DFT results

Within HSE06, corrected for spin-orbit coupling, Ni3TeO6 (nickel orthotellurate) (R3) is found to have an E_f of -1.31 eV/atom. Experimentally, it has a formation enthalpy of -1265 kJ/mol, or -1.311 eV/atom (powder, 298 K, transpiration vapour pressure).
Within optB86b-vdW, DyCuGe (P63mc) is found to have an E_f of -0.73 eV/atom.
Within rVV10, CoB (cobalt monoboride) (Pnma) is found to have a V/N of 7.8 Å³/atom. Experimentally, it has a volume of 7.86 Å³/atom (diffraction).
Within DFT-PBEsol, Fe2BP3O12 (P6_3/m) is found to have a calculated Eg (direct) of 1.27 eV.
Within DFT (r2SCAN), fluorite cadmium fluoride is found to have a static k value of 7.9. Experiment gives CdF2 (Fm-3m) a static permittivity of 8.33 (300 K, 100 kHz to 10 MHz).
Within optB88-vdW, Pb3BiV3O12 (Cc) is found to have a lattice constant a of 10.820 angstrom, a lattice parameter b of 15.294 angstrom, a cell length c of 9.366 angstrom and a crystallographic angle β of 125.28 degrees.
CaC2 (calcium carbide) (I4/mmm) was studied in LAK, where its lattice constant a equals 3.887 angstrom and its cell length c equals 6.413 angstrom. As measured, it has a = 3.89, c = 6.38 Å.
Within r2SCAN+rVV10, chalcopyrite copper aluminum disulfide (I-42d) is found to have an E_coh of 4.48 eV/atom.
Within DFT (r2SCAN), defect chalcopyrite mercury thiogallate is found to have an E_coh of 3.24 eV/atom.
Within DFT-PBEsol, hexagonal chromium monohydride (P6_3/mmc) is found to have a stiffness matrix element C33 of 510 GPa, a stiffness matrix element C44 of 208 GPa and a stiffness matrix element C66 of 145 GPa.
Within G0W0@HSE06, NaInSe2 (R-3m) (based on the r2SCAN crystal structure) is found to have a calculated band gap of 2.43 eV.
CaTaO2N (calcium tantalum oxynitride) (Pmc2_1) (based on the r2SCAN crystal structure) was studied in G0W0@PBE, where its calculated Eg (direct) equals 2.81 eV. Experimentally, CaTaO2N (orthorhombic perovskite, Pnma) has a band gap of 2.4 eV (powder, diffuse reflectance).